First-principles data

[DFT-HSE06] Sc5Al3 (I4/mmm), (100) surface, 8.7 Å film: calculated band-gap energy = 0.00 eV
[DFT-r2SCAN] Ga8P5Sb3 (R3, rhombohedral), neutral vacancy on the gallium sublattice (VGa) (next to 4 P), 32-site supercell, all Δμ = 0 relative to the elemental phases: energy of formation = 2.69 eV
[r²SCAN+rVV10] Sn2SSe (Pmc21), sheet, 1 layer: E_form = -0.37 eV/atom
[PET-OMat-S (machine-learned potential)] NiC2N2SeS (Cm, monoclinic) (remark: doubtful: it includes the strain energy of another functional's geometry): mixing energy relative to NiC2N2S2 and NiC2N2Se2 in the C2/m structure = 1.290 meV/atom
[HLE16] MgZn3W4O16 (P2): calculated largest spacing between adjacent energy levels near the Fermi level = 2.946 eV, calculated energy gap between occupied and unoccupied states = 2.946 eV
[DFT-HSE06] Ni5Pd2Fe (I4/mmm, tetragonal), neutral vacancy on the palladium sublattice (VPd), periodic cell with 32 atoms (remark: doubtful: the run may have ended in a false, metastable or unconverged electronic or spin state): electronic density of states near the Fermi level (within about 0.4 eV) = 0.308 states/eV per atom, DOS spin polarization near E_F = -29.06 %, net magnetic moment of the simulation cell (spin only) = 32.32 μB, largest local spin magnetic moment μ_spin = 3.493 μB
[DFT-HSE06] Zn7CdO8 (P3m1, trigonal), neutral vacancy on the oxygen sublattice (VO) (site 5 of 8), 64-site supercell, all Δμ = 0 relative to the elemental phases (remark: doubtful: it includes the strain energy of another functional's geometry): energy of formation = 4.06 eV
[PBEsol+D3(BJ)] CdCaCs2I6 (P-3m1, trigonal), (10-10) slab, d_slab = 21.4 Å (remark: doubtful: it includes the strain energy of another functional's geometry): surface energy σ = 0.16 J m⁻²
[DFT-r2SCAN] YNa2KI6 (R3, rhombohedral): unit-cell parameter a = 8.064 Å, lattice constant c = 22.25 Å
[DFT-r2SCAN] Mo5Nb (C2/m, monoclinic), hafnium replacing niobium (HfNb), 1 out of 6 (remark: doubtful): substitutional energy = 0.11 eV
[BLYP+D3] Hg2Mg2SeTe3 (Pm, monoclinic): reciprocal of the direction-averaged inverse hole effective mass = 0.342 m0
[WC] MgLiN (F-43m, cubic), (110) slab, d_slab = 5.3 Å: calculated E_g^dir = 1.169 eV; vs measured: bulk MgLiN (alloy, Fm-3m): band gap = 3.3 eV
[PET-MAD-S 1.6 (machine-learned potential)] Ti2TaNbMo12 (I4/mmm): E_form = -0.12 eV/atom
[DFT-HSE06] Cu2CaS2 (P-3m1, trigonal): unit-cell parameter a = 3.934 Å, lattice constant c = 6.519 Å, calculated density = 4.396 g cm⁻³, ⟨d_NN⟩ = 2.484 Å, min. internuclear distance = 2.401 Å; vs measured: a = 3.94, c = 6.523 Å (single crystal, single-crystal X-ray diffraction)
[DFT-PBEsol] Li2NaAsO4 (Pmn2_1, orthorhombic), chlorine replacing oxygen (ClO) (site 2 of 3), 1 out of 16: net magnetic moment of the simulation cell (spin only) = 1 μB, largest local spin magnetic moment μ_spin = 0.165 μB
[DFT-r2SCAN] Hf2Ge (I4/mcm, tetragonal), (101) slab, d_slab = 4.1 Å: surface energy σ = 2.09 J m⁻²
[DFT-r2SCAN] ZrNb2CN2 (P-3m1), Hf substituting for Zr, 1 in 4: electronic density of states near the Fermi level (within about 0.4 eV) = 0.368 states/eV per atom
[DFT-r2SCAN] CaAg2S2 (P-3m1): cell volume per atom = 20.7 Å3/atom
[DFT-r2SCAN] ZnMgSe2 (P3m1, trigonal), phosphorus replacing selenium (PSe) (next to 1 Mg and 3 Zn), 1 out of 18: unit-cell parameter a = 4.087 Å, lattice constant c = 6.727 Å, mean distance between the dopant and its 4 nearest neighbours = 2.386 Å, volumetric strain based on volume per atom = -0.548 %
[DFT-PBEsol] AlCoIrMg (F-43m, cubic), (110) slab, d_slab = 16.8 Å: magnetization M = 0.09 μ_B/atom
[optPBE-vdW] Bi2CuCa (P4/nmm, tetragonal), antimony replacing bismuth (SbBi) (8-fold site), 1 out of 16 (remark: doubtful): electronic density of states near the Fermi level (within about 0.4 eV) = 0.454 states/eV per atom
[N12] AuAg5Ti4 (Amm2, orthorhombic) (remark: doubtful: it includes the strain energy of another functional's geometry): mixing energy relative to Ti2Au3 and Ti2Ag3 in the I4/mmm structure = -7.413 meV/atom
[vdW-DF2] Ni2SrSi2N (I4/mmm, tetragonal), (100) slab, d_slab = 5.7 Å (remark: doubtful: it includes the strain energy of another functional's geometry): surface energy σ = 1.14 J m⁻²
[r²SCAN+SOC] CaRuIrSi2 (I-4m2), neutral Si-on-Ru antisite, 25-atom cell, from the pure elements: energy of formation = 2.14 eV